Hg2Zn5S5Te2 [R3m, No. 160]
functional: PET-OMat-S (machine-learned potential)
volume per atom: 25 Å³/atom

ScCo4Au [F-43m]
functional: DFT-PBEsol
volume per atom: 13 Å³/atom

Mn4CP [I422]
functional: hybrid DFT (HSE06)
remark: doubtful: it relaxed to a cell whose proportions differ from the given one's by over 8%
volume per atom: 12 Å³/atom

delafossite YCuO2 [R-3m, No. 166], (11-20) biaxial strain, ε = -1%
functional: WC
volume per atom: 15 Å³/atom

Cd2PAt [I-42d, No. 122]
functional: hybrid DFT (HSE06)
volume per atom: 34 Å³/atom

ZrTiO4 [Pmc21, No. 26]
functional: PET-OMAD-S (machine-learned potential)
volume per atom: 18 Å³/atom

Li2ZnThTe4 [P2/m, No. 10]
functional: DFT (r2SCAN)
volume per atom: 28 Å³/atom

V3CoIr2 [C2/m, No. 12]
functional: r2SCAN+rVV10
volume per atom: 13 Å³/atom

BaZn3O4 [Cmmm]
functional: DFT-PBEsol
volume per atom: 15 Å³/atom

Be2Zn3S2Te3 [R3m, No. 160]
functional: DFT (r2SCAN)
volume per atom: 23 Å³/atom

PdNi2Tl [P4/mmm]
functional: r2SCAN+rVV10
volume per atom: 14 Å³/atom

LiI [P-3m1, No. 164]
functional: rev-vdW-DF2
volume per atom: 33 Å³/atom
experiment: LiI (Fm-3m): volume = 27.00 Å³/atom (diffraction)

InGa3As3N [Pm], +1.2% uniaxial strain along [001]
functional: PET-MAD-S 1.6 (machine-learned potential)
volume per atom: 21 Å³/atom

Y2Cu2In [Immm, No. 71]
functional: DFT (r2SCAN)
volume per atom: 21 Å³/atom

W3VC4 [P-6m2]
functional: DFT (r2SCAN)
volume per atom: 10 Å³/atom

Pb2Sn2Se2TeS [Cm]
functional: DFT (LDA)
volume per atom: 27 Å³/atom

Sc2B [P-3m1, No. 164]
functional: optPBE-vdW
volume per atom: 21 Å³/atom

Bi2OS2 [P4/nmm, No. 129]
functional: HSE06+D3
volume per atom: 22 Å³/atom

NbZn2Mg [P4/mmm, No. 123]
functional: DFT-PBEsol
volume per atom: 16 Å³/atom

Ga2S2Te [R3m, No. 160]
functional: rev-vdW-DF2
volume per atom: 21 Å³/atom

CsBe4As3 [P4/mmm, No. 123]
functional: PET-OMAD-S (machine-learned potential)
volume per atom: 18 Å³/atom

Mg3BN3 [P4/mmm, No. 123], (001) biaxial strain, ε = -1.6%
functional: MS0
volume per atom: 10 Å³/atom
experiment: unstrained Mg3BN3 (P63/mmc): volume = 12.46 Å³/atom (diffraction)

NiAl2 [Fm-3m]
functional: r2SCAN+rVV10
volume per atom: 15 Å³/atom

Nb8AsP7 [Cmm2, No. 35], at 12 GPa
functional: hybrid DFT (HSE06)
volume per atom: 15 Å³/atom